DFT results

| Compound | Symmetry | Case | observed | Method | Remark | Result |
|---|---|---|---|---|---|---|
| InGaSb2 | - | (11-20) film, about 9 Å thick, with As for the outermost Sb | - | DFT-LDA | - | electron affinity 4.0 eV |
| monoclinic As2Se3 | C2/m | 2D form, number of layers: 1 | - | r²SCAN+D3(BJ) | - | ΔHf 0.0 eV/atom |
| BaAg2SnS4 | I222 | (010) surface, 10.7 Å film | - | DFT (PBEsol) | - | electron affinity 4.2 eV |
| Zr3Nb2Ga3 | P63/mcm | Zn substituting for Ga, 1 in 12 | - | r²SCAN+rVV10 | doubtful: it includes the strain energy of another functional's geometry | ΔE_sub 1.2 eV |
| trigonal Te | P3121 | - | volume 33.77 Å³/atom (diffraction) | PET-OMat-S (machine-learned potential) | doubtful: it relaxed to a cell whose proportions differ from the given one's by over 8% | volume per atom 35 Å3/atom |
| (10-10) rhombohedral GaInS3 surface | R32 | thickness t = 5.6 Å | bulk GaInS3 (P61): band gap 2.73 eV (imaging spectroscopic ellipsometry) | PBE+D4 | - | calculated band gap 1.9 eV |
| (0 0 1) Cu surface | - | thickness t = 10.7 Å | Cu (Fm-3m): mean surface energy 1.65 J/m² (solid-vapour) | revPBE | doubtful: it includes the strain energy of another functional's geometry | surface energy γ 1.2 J m⁻² |
| trigonal Zn2SrSb2 | P-3m1 | Mg_Zn defect, 1 out of 12 | - | PET-OMat-S (machine-learned potential) | - | ΔE_sub -0.6 eV |
| MnNiTe2 | P-3m1 | (10-10) surface, 10.4 Å film | - | MACE-MPA-0 (machine-learned potential) | - | surface energy γ 0.2 J m⁻² |
| CdGe2SiTe5 | P3m1 | - | - | rev-vdW-DF2 | - | near-Fermi-level density of states (DOS, window half-width ≈ 0.4 eV) 0.520 states/eV per atom |
| monoclinic Hf2S3Se | Cm | - | - | PBE+D3(BJ) | - | unit-cell edge length a 13.29 Å; lattice parameter b 3.633 Å; unit-cell parameter c 6.286 Å; calculated density 6.612 g/cc; ⟨dNN⟩ 2.558 Å; β (conventional cell) 118.2 deg |
| Zn4Se2STe | Pm | - | - | optB88-vdW | - | hole conductivity effective mass (directional harmonic mean) 0.226 m0; Zn4Se3Te–Zn4S3Te mixing energy (Amm2 endmembers as reference) 3.400 meV per atom |
| (11-20) rhombohedral Cd4MgSe3Te2 surface | R3m | thickness t = 4.4 Å | - | WC | - | electron affinity 3.4 eV |
| MnBiSbTe4 | R3m | sheet, 2 layers | - | r²SCAN+rVV10 | - | ionisation energy 4.5 eV |
| orthorhombic WNbTe4 | Pmn21 | 2D form, 2-layer-thick film | - | PBE+D3(BJ) | - | energy of cleavage 0.7 J m⁻² |
| monoclinic SnSi4 | Cm | O_i⁰ defect, calculated in a cell of 30 atoms | - | HSE06@PBE | - | calculated widest DOS gap near the Fermi level EF 1.061 eV; calculated HOMO-LUMO gap 1.061 eV |
| MgCdZnO3 | P21/m | (100) surface, 11.0 Å film | - | r2SCAN meta-GGA | - | E_vac − EF 5.0 eV |
| scotlandite (PbSO3) | - | (0 1 0) face, thickness t = 8.0 Å | - | MACE-MPA-0 (machine-learned potential) | - | surface energy γ 0.3 J m⁻² |
| Mg4SiGe | P4/mmm | (101) surface, 3.6 Å film | - | r2SCAN meta-GGA | - | surface energy γ 0.7 J m⁻² |
| monoclinic Sn2GeSe6 | C2/m | 2D form, 2-layer-thick film | - | r²SCAN+D3(BJ) | - | energy of cleavage 0.3 J m⁻² |
| (0 0 1) B1 SrS surface | - | thickness t = 14.8 Å | - | r2SCAN meta-GGA | - | electron affinity 1.9 eV |
| rammelsbergite (NiAs2) | - | - | band gap 0.05 eV (β, rammelsbergite, marcasite type, ceramic, thermal gap, approximate, from data at 400-500 K, resistivity vs temperature) | DFT-LDA | - | calculated band gap 0.0 eV |
| (0 1 0) monoclinic KSb surface | P21/c | thickness t = 7.1 Å | bulk KSb (P21/c): band gap 0.9 eV | PBE+D3 | - | calculated minimum direct band gap 0.336 eV |
| alpha-Ca | - | - | volume 43.34 Å³/atom (diffraction) | MEAM (force field) | - | volume per atom 43 Å3/atom |
| (0 1 0) monoclinic Zn3CdO4 surface | Cm | thickness t = 6.6 Å | - | PBE0@PBE | - | ionisation energy 7.8 eV |
| (0 1 0) monoclinic AlGaSe3 surface | Cc | thickness t = 10.3 Å | - | DFT (PBEsol) | doubtful: it includes the strain energy of another functional's geometry | surface energy γ 0.4 J m⁻² |
| orthorhombic WNbS3Se | Pmm2 | P_S defect (site 2 of 3), x_P = 16.7% | - | DFT-LDA | - | near-Fermi-level density of states (DOS, window half-width ≈ 0.4 eV) 0.503 states/eV per atom |
| monoclinic Zn3Mg2O5 | Cm | Ga_Zn defect (site 2 of 3), 1 out of 9 | - | DFT (PBEsol) | doubtful: it includes the strain energy of another functional's geometry | ΔE_sub -0.2 eV |
| orthorhombic Al2AuInP4 | Pmm2 | P_Au⁰ defect, relative to the pure elements, supercell of 32 atoms | - | DFT (PBEsol) | - | E_f -0.7 eV |
| 4H-ZnS | P63mc | In substituting for Zn (site 1 of 2), 1 in 16 | - | r2SCAN meta-GGA | doubtful: the moment doesn't fit the electron count, so bands are partly filled on this k-mesh | net magnetic moment of the simulation cell (spin only) 0.778 Bohr magnetons; highest spin moment of any atom 0.151 Bohr magnetons |
| (0 1 0) orthorhombic PbSr surface | Cmcm | thickness t = 6.2 Å | - | r2SCAN meta-GGA | doubtful: it includes the strain energy of another functional's geometry | surface energy γ 0.4 J m⁻² |
| Sc3In2GaN6 | C2/m | - | - | DFT (PBE) | - | ΔHf -0.8 eV/atom |